Calculated properties

At the rVV10 level, Bi2STeF2 (P3m1) shows a second-order elastic constant C13 of 32.06 GPa, a second-order elastic constant C33 of 48.67 GPa, a second-order elastic constant C44 of 5.80 GPa and a ν (Hill average) of 0.372.
At the GFN1-xTB (tight binding) level, ordered In0.6Ga0.4N (I-4m2) (remark: without LO-TO splitting) shows a highest phonon wavenumber at q = 0 (without LO–TO splitting) of 476 1/cm.
At the r2SCAN level, CaLaIn4 (Imm2) shows a unit-cell edge length a of 4.811 Å, a lattice parameter b of 7.657 Å, a unit-cell parameter c of 9.096 Å, a density ρ of 6.326 g/cm3 and an average nearest-neighbor distance ⟨dNN⟩ of 3.085 Å.
According to PET-OMAD-S+D3(BJ) (machine-learned potential), CdI2-type SiS2 (at a pressure of 4.5 GPa) has an orientation-averaged phonon thermal conductivity at 300 K of 37.42 W/(m·K), a κph(300 K) perpendicular to the c axis of 50.51 W/(m·K), a c-axis κ_lat at 300 K of 11.24 W/(m·K) and a κl,avg (300 K, no isotope scattering) of 38.28 W/(m·K).
According to WC, trigonal BaSi2 (P-3m1) (-1.5% biaxial strain in the (11-20) plane) (remark: doubtful) has a Fermi velocity averaged over the Fermi surface of 5.584 10⁵ m/s.
According to r2SCAN, RbAgSnCl6 (P312) (remark: without LO-TO splitting) has a highest phonon wavenumber at q = 0 (without LO–TO splitting) of 297 1/cm.
At the HSE06 level, CdN6 (C2) shows a volume of 15.7 Å³/atom.
At the r2SCAN level, ordered Ga0.5Al0.5BN2 (Amm2) ((001) biaxial strain, ε = -0.75%) (remark: without LO-TO splitting) shows a highest phonon wavenumber at q = 0 (without LO–TO splitting) of 962 1/cm.
At the PBEsol level, RbBaBi (P4/nmm) shows a K0 of 15 GPa.
At the r2SCAN level, TlHgInCl6 (P312) shows a frequency of the lowest Γ-point optical mode (negative values denote imaginary frequencies) of 29.53 1/cm.
According to GFN1-xTB (tight binding), B4P2AsSb (Amm2) (at a pressure of 7.5 GPa) has a theoretical energy gap of 1.04 eV.
According to MS0, ordered Ta0.5Nb0.5N (P-6) has a ΔHf of -1.17 eV/atom.
At the SevenNet-l3i5+D3(BJ) (machine-learned potential) level, SrVF6 (R-3m) ((11-20) biaxial strain, ε = +2%) (remark: without LO-TO splitting) shows a highest phonon wavenumber at q = 0 (without LO–TO splitting) of 576 1/cm.
According to r2SCAN, NbTa2MoB4 (Amm2) has an electrical resistivity at 300 K of 14.5 micro-ohm cm.
At the PET-OMat-S (machine-learned potential) level, Sc2InAlN4 (P4mm) shows a frequency of the lowest Γ-point optical mode (negative values denote imaginary frequencies) of -180.7 1/cm.
According to r2SCAN, Mo3N (R-3c) (at the lattice parameters of Ti3N) has a phonon-limited basal-plane resistivity at 300 K of 60.94 micro-ohm cm, a phonon resistivity ρph parallel to c at T = 300 K of 42.50 micro-ohm cm, an electron-phonon coupling strength λ of 0.968 and a conduction-electron mean free path at 300 K of 1.985 nm.
According to PBEsol, ScNi2Pb (Fm-3m) has a ΔHf of -0.33 eV/atom.
According to MACE-MPA-0 (machine-learned potential), La3CuGe3 (Imm2) has a volume of 25.1 Å³/atom.
According to HSE06, Li2Pb2Se3 (C2/m) has a highest phonon frequency at q = 0 for the cell used in the calculation of 359.1 1/cm.
At the HSE06 level, InAl4Sb5 (I-4m2) shows a K0 of 54 GPa.
According to r2SCAN+SOC, Ta3W2 (I4/mmm) (at the lattice parameters of Ta3Nb2) has a theoretical energy gap of 0.00 eV.
According to HSE06, ordered La2GaAl2Sn0.5Ge0.5 (Imm2) has a ΔHf of -0.75 eV/atom.
According to HSE06, Hf2MoAu (Fm-3m) has a volume of 18.6 Å³/atom.
At the LC-ωPBE level, SrZnO2 (R-3m) shows a theoretical minimum direct band gap of 9.892 eV. Experiment gives SrZnO2 (Pnma) a band gap of 3.95 eV (nanostructure, optical absorption edge).
At the MS2 level, TiAl5 (C2/m) shows a density of states within about 0.2 eV of the Fermi energy of 0.642 states/eV per atom.
According to HSEsol, YAg2Zn2 (I4/mmm) ((110) biaxial strain, ε = +2.4%) has a density of states within about 0.2 eV of the Fermi energy of 0.445 states/eV per atom, a strain energy per atom of 10.11 meV/atom and a mean in-plane stress σ∥ (positive = tensile) of 3.314 GPa.
According to evGW@r2SCAN, Ba2GaVO6 (Fm-3m) has a theoretical energy gap of 3.65 eV.
According to PBEsol, Y2CuZnBi2O2 (P-4m2) has a K0 of 71 GPa.
According to WC, ordered ZrSe0.5S0.5 (Imma) has a density of states within about 0.4 eV of the Fermi energy of 0.642 states/eV per atom.
According to LDA, vacancy-ordered double perovskite Cs2ZrBr6 (remark: doubtful) has a conduction-band effective mass of 1.59 m₀.
According to r2SCAN, Mg2SrBr6 (P-62m) has a theoretical energy gap of 2.96 eV.
At the optB88-vdW level, ordered Cs0.5Rb0.5LiS (P4mm) shows a conduction-band effective mass of 0.33 m₀.